DFT results

hybrid DFT (HSE06) gives InAlSb2 (R3m) a calculated band gap of 1.2 eV.
r²SCAN+rVV10 predicts that rhombohedral molybdenum platinum antimonide MoPt3Sb12 (R-3) has a net magnetic moment of 0.0 μB per atom.
r²SCAN+rVV10 gives orthorhombic aluminum iridium selenide AlIrSe3 (Pnma) a formation energy of -0.6 eV per atom.
HSE06 with spin-orbit coupling where it matters predicts that cubic sodium bismuth selenide Na3BiSe3 (P213) (carriers: electrons) has a mean electron effective mass of 1.45 electron masses.
AMSET without the carriers' screening of phonons (r²SCAN's bands fitted to HSE06's, with spin-orbit coupling) gives cubic calcium zinc antimonide Ca3Zn3Sb4 (I-43d) (temperature: 300, bands: hse06, carriers: electrons, doping: 19) a Seebeck coefficient with 10¹⁹ electrons per cm³ at 300 K by AMSET of -240 μV/K, a peak power factor with electrons at 300 K by AMSET of 35.9 μW/(cm K²), a peak power factor with electrons at 300 K by AMSET along the best axis of 35.9 μW/(cm K²), a ratio of the best axis's peak power factor with electrons at 300 K by AMSET to the worst axis's at that doping of 1.0 and a peak figure of merit with electrons at 300 K for an assumed lattice of 0.65.
DFT (r2SCAN) gives Gd3RuO7 (Cmc21) a bulk modulus of 133 GPa.
DFT (r2SCAN) predicts that keutschite (AgCu2AsS4) has a lattice thermal conductivity in its best direction at 300 K by the Boltzmann equation in r2SCAN of 1.34 W/(m K).
r²SCAN+rVV10 predicts that the triclinic B9C2N9(001) surface (P1) has a surface energy of 0.2 J/m².
Boltzmann equation in PET-MAD, on a structure that the potential relaxed and DFT didn't predicts that triclinic sodium lithium phosphide Na2LiP7 (P-1) (temperature: 300) has a share of the lattice thermal conductivity that is tunnelling between modes at 300 K by the Boltzmann equation in a learned potential of 24.00 %, a share of the heat-carrying phonons' scattering that is by four-phonon collisions at 300 K by the Boltzmann equation in a learned potential of 14.0 %, a free path beyond which half of the heat is carried at 300 K by the Boltzmann equation in a learned potential of 12.9 nm, a lattice thermal conductivity along a at 300 K by the Boltzmann equation in a learned potential of 0.85 W/(m K), a lattice thermal conductivity along b at 300 K by the Boltzmann equation in a learned potential of 0.68 W/(m K) and a lattice thermal conductivity along c at 300 K by the Boltzmann equation in a learned potential of 0.51 W/(m K).
DFT (r2SCAN) gives Ti2GaN (P63/mmc) a density of 5.78 g/cm³, an energy above competing phases of -41 meV/atom, a cohesive energy of 5.57 eV/atom and a states at Fermi level of 0.41 per eV per atom. In the lab, it shows a density of 5.73 g/cm³ (hexagonal, calculated from lattice parameters).
DFT (r2SCAN) gives tetragonal intermetallic LiPd2Ga (I4/mmm) a resistivity at 300 K of a square wire 8 nm wide in r2SCAN of 10.9 μΩ cm.
DFT (r2SCAN) gives tetragonal lanthanum nickel nitride La3Ni2N3 (I4/mmm) a shear modulus of 51 GPa and a Young's modulus of 135 GPa.
HSEsol gives tetragonal AgGa2AsS2 (P-4m2) a net magnetic moment of 0.0 μB per atom.
r²SCAN fit to orders, Monte Carlo gives orthorhombic europium tantalum oxide EuTa2O6 (Pnma) (transition: Néel) a Néel temperature by the fit to orders of 9.0 K.
r²SCAN+DMFT at 600 K with no U on the anions, paramagnetic, at long wavelengths predicts that monoclinic CuCrP2S6 (P21/c) has a long-wave refractive index by DMFT of 2.84.
r²SCAN+U gives monoclinic gadolinium bismuth titanium oxide Gd3BiTi4O14 (P21) a Young's modulus of 201 GPa.
Meep, on PBEsol gives cubic intermetallic PaAu2Sn (Fm-3m) (gap: HSE06) a mask's difference in best focus between two pitches of 8.4 nm and a contrast of the mask's dense lines of 93.3 %.
DFT (r2SCAN) predicts that trigonal intermetallic CoNi3Be5 (P3m1) has a density of 6.02 g/cm³, an energy above competing phases of 50 meV/atom, a cohesive energy of 4.53 eV/atom and a states at Fermi level of 0.32 per eV per atom.
DFT (r2SCAN) predicts that trigonal Sr2PtInGaAs3 (P3m1) has a formation energy of -0.9 eV per atom.
hybrid DFT (HSE06) gives tetragonal lanthanum bismuth thorium oxide LaBiTh2O4 (P4/nmm) a volume of 19 Å³ per atom.
Boltzmann equation in r²SCAN predicts that chalcopyrite CdSiSb2 (temperature: 300) has a mean lattice thermal conductivity in r2SCAN at 300 K of 6.2 W/(m K), a lattice thermal conductivity in its worst direction at 300 K by the Boltzmann equation in r2SCAN of 5.79 W/(m K), a ratio of the best direction's lattice thermal conductivity to the worst's at 300 K by the Boltzmann equation in r2SCAN of 1.10, a mean width of the phonons, as a share of their frequency, at 300 K by the Boltzmann equation in r2SCAN of 0.93 % and a share of the lattice thermal conductivity that is tunnelling between modes at 300 K by the Boltzmann equation in r2SCAN of 1.60 %.
DFT (r2SCAN) gives monoclinic scandium titanium oxide Sc2Ti4O11 (C2/c) a density of 4.08 g/cm³ and a cohesive energy of 6.87 eV/atom.
r²SCAN+rVV10 predicts that Ti3SeS5 (Pmn21) has a shear modulus of 38 GPa and a Young's modulus of 90 GPa.
r²SCAN+U predicts that monoclinic strontium tungsten oxide Sr3WO6 (P21/c) (temperature: 300) has a lattice thermal conductivity along c at 300 K by the Boltzmann equation in r2SCAN+U of 1.94 W/(m K).
DFT (r2SCAN) gives orthorhombic silver scandium oxide AgScO2 (Pna21) a volume of 15 Å³ per atom.
DFT (r2SCAN) predicts that the beta1-Cu3Al(331) surface has a surface energy of 1.7 J/m².
r²SCAN+rVV10 gives the (100) surface of Na2InAlGe4 (Cc) (remark: may be polar) a surface energy of 0.8 J/m².
DFT (r2SCAN) gives tetragonal magnesium scandium zirconium nitride MgScZr2N4 (I-4m2) a bulk modulus of 224 GPa.
r²SCAN+U+rVV10 gives NbVO4 (I41md) a largest atomic moment of 1.51 μB, a magnetisation of 0.35 T and a lead of parallel spins over the best other order of 6 meV per magnetic atom.
hybrid DFT (HSE06) predicts that monoclinic cesium niobium tungsten oxide CsNbWO6 (Cc) has a calculated least direct gap of 4.65 eV and a calculated band gap with spin-orbit coupling of 4.35 eV. Experiment gives CsNbWO6 (alloy, Fd-3m) a band gap of 3.5 eV (diffuse reflectance).
hybrid DFT (HSE06) predicts that NbSbO4 (Pna21) has a calculated least direct gap of 3.82 eV and a calculated band gap with spin-orbit coupling of 3.71 eV. As measured, it has a band gap of 3.1 eV (powder, diffuse reflectance).
DFT (r2SCAN) gives Sc3SiN2 (P63/mmc) a volume of 14 Å³ per atom.